DFT results

α-MnTe (P6_3/mmc) (-3% biaxial strain in the (0001) plane, other dimensions held) was studied in PBE, where its mean nearest-neighbour (NN) spacing equals 2.793 angstrom, its smallest first-neighbour distance of manganese equals 2.793 angstrom and its distance from manganese to the furthest atom in its first coordination sphere equals 3.202 angstrom.
Within HSE06@PBE, In2Ga2AlN5 (Imm2) is found to have a calculated min. direct gap of 1.999 eV.
GeSi5N8 (Pm) (+1.5% biaxial strain in the (001) plane, other dimensions held) was studied in PBE, where its calculated energy gap equals 3.62 eV.
YScInN3 (P3m1) was studied in SevenNet-0+D3(BJ) (machine-learned potential) (remark: without LO-TO splitting), where its highest optical phonon frequency at Γ equals 546 cm^-1.
Re4S2SeTe5 (P3m1) was studied in rev-vdW-DF2, where its formation energy equals 0.06 eV atom⁻¹.
Within PET-MAD-S 1.6+D3(BJ) (machine-learned potential), an ultrathin sheet of Hf2ZrS3Se3 (+0.5% uniaxial strain along a shortest lattice vector) is found to have an energy difference ΔE with respect to the unstrained lattice of 0.228 meV atom⁻¹ and a σ2D (uniaxial, tensile positive) of 0.351 N/m.
TiCoAl2 (P4/mmm) was studied in MACE-MPA-0 (machine-learned potential), where its VRH shear modulus G equals 82.93 GPa, its Young's modulus (Voigt–Reuss–Hill average) equals 209.9 GPa, its ν_VRH equals 0.266, its longitudinal wave velocity of the polycrystalline aggregate equals 7.379 km/s, its aggregate shear-wave velocity VS equals 4.170 km/s and its ΘD (elastic) equals 573.0 K.
Within MACE-MPA-0+D3(BJ) (machine-learned potential), ice VIII (H2O) is found to have a formation energy of -1.20 eV atom⁻¹. In experiments on H2O (ice, P63/mmc), the formation enthalpy is -292.05 kJ/mol (298 K).
SnFeGe (Ima2) (no spin) was studied in LDA (VWN) (remark: doubtful: it includes the strain energy of another functional's geometry), where its energy relative to the ferromagnetically initialized state equals 66.41 meV per Fe atom.
Within PBE, α-Ti (P6_3/mmc) is found to have a density of states within about 0.2 eV of the Fermi energy of 1.092 states/eV per atom, a Fermi-surface average of vF of 2.714 10⁵ m/s, a VRH shear modulus G of 45.71 GPa, a Young's modulus (Voigt–Reuss–Hill average) of 120.7 GPa, a single-crystal elastic constant C11 of 172.1 GPa and a single-crystal elastic constant C12 of 85.25 GPa. As measured, it has a shear modulus of 43.8 GPa (293 K, isotropic aggregate), a Young's modulus of 116 GPa (ultrasonic pulse-echo), a C11 of 160 GPa (single crystal) and a C12 of 92 GPa (hcp).
Within PET-OMat-S+D3(BJ) (machine-learned potential), Zn4TeSe2S (P-42m) is found to have a bulk elastic modulus of 61 GPa.
3C-BaCrO3 was studied in PET-OMat-S (machine-learned potential) (remark: not the ground state), where its VRH shear modulus G equals 63.81 GPa, its Young's modulus (Voigt–Reuss–Hill average) equals 166.1 GPa, its single-crystal elastic constant C11 equals 174.7 GPa, its single-crystal elastic constant C12 equals 121.5 GPa, its single-crystal elastic constant C44 equals 113.0 GPa and its ν_VRH equals 0.301.
Within PBE, GeSi2O6 (C2) (-2.4% uniaxial strain along [001]) is found to have a volume per atom of 13.5 Å^3/atom.
InAlO3 (C2/m) (+3% uniaxial strain along [001]) was studied in MACE-MPA-0+D3(BJ) (machine-learned potential), where its energy difference ΔE with respect to the unstrained lattice equals 6.805 meV atom⁻¹ and its uniaxial stress (+ tensile, − compressive) equals 6.101 GPa.
MnFe3 (P2/m) was studied in PBE, where its lattice constant a equals 2.433 angstrom, its unit-cell edge length b equals 4.016 angstrom, its lattice parameter c equals 4.707 angstrom, its D_calc equals 8.149 g/cm^3, its mean nearest-neighbour (NN) spacing equals 2.433 angstrom and its conventional-cell β equals 99.71 deg.
Within LAK, Mo2SSe2Te (P2_1/m) (+2.4% biaxial strain in the (001) plane) is found to have a calculated energy gap of 0.67 eV.
Within PBEsol, TiSi3C4 (P-4m2) (+2.4% uniaxial strain along [001]) is found to have an average transverse strain of -0.664 %.
Within LDA (VWN), TaNb4C5 (R-3m) (+4.5% biaxial strain in the (0001) plane, other dimensions held) (remark: doubtful: the k-mesh, or the interpolation on it, may be too coarse) is found to have a density of states within about 0.2 eV of the Fermi energy of 0.439 states/eV per atom.
SnGe2S3 (P3m1) was studied in PBEsol (remark: without LO-TO splitting), where its highest optical phonon frequency at Γ equals 255 cm^-1.
Within PBEsol, ScNbC2 (R-3m) (-0.5% biaxial strain in the (0001) plane) is found to have a lattice constant a of 3.160 angstrom, a lattice parameter c of 15.83 angstrom, a D_calc of 5.892 g/cm^3, a mean nearest-neighbour (NN) spacing of 2.231 angstrom, a smallest first-neighbour distance of carbon of 2.210 angstrom and a distance from carbon to the furthest atom in its first coordination sphere of 2.293 angstrom.
CoMo (Pm-3m) was studied in AM05, where its density of states within about 0.2 eV of the Fermi energy equals 1.792 states/eV per atom, its spin polarization near the Fermi level equals -30.77 % and its largest single-site spin moment (m_max) equals 1.394 Bohr magnetons.
Within PBE, Ba4InNbO8 (C2/m) (remark: doubtful) is found to have an effective mass of electrons of 2.21 m_0.
Within SevenNet-0 (machine-learned potential), Sr2ZrHfS6 (P-3m1) is found to have a volume per atom of 25.5 Å^3/atom.
Within PBE, NaSi (Pm-3m) is found to have a calculated energy gap of 0.00 eV.
Al4SbAs3 (P-43m) was studied in PBEsol, where its lowest optical phonon frequency at Γ (imaginary shown as negative) equals 77.95 cm^-1.
IrAgCuAl9 (P4mm) was studied in rSCAN, where its calculated energy gap equals 0.00 eV.
Within RPBE, an ultrathin sheet of NdLaBr4 (+1.5% biaxial strain in its plane) is found to have a density of states within about 0.2 eV of the Fermi energy of 0.300 states/eV per atom, a spin polarization near the Fermi level of 62.26 % and a largest single-site spin moment (m_max) of 4.104 Bohr magnetons.
NbVWS8 (Cm) (at 3 GPa) was studied in r2SCAN, where its density of states within about 0.4 eV of the Fermi energy equals 0.271 states/eV per atom.
TaHg2 (Cmmm) was studied in PBEsol, where its volume per atom equals 19.4 Å^3/atom.
Au (Fm-3m) (at 2 GPa) was studied in TPSS, where its volume per atom equals 17.2 Å^3/atom. Experiment gives Au (Fm-3m) at ambient pressure a volume of 16.96 Å³/atom (diffraction).
HfSn3O8 (P2/m) was studied in PBE, where its formation energy equals -2.12 eV atom⁻¹.
Within PET-MAD-S 1.6+D3(BJ) (machine-learned potential), InB7N8 (Cm) (remark: without LO-TO splitting) is found to have a highest optical phonon frequency at Γ of 1453 cm^-1.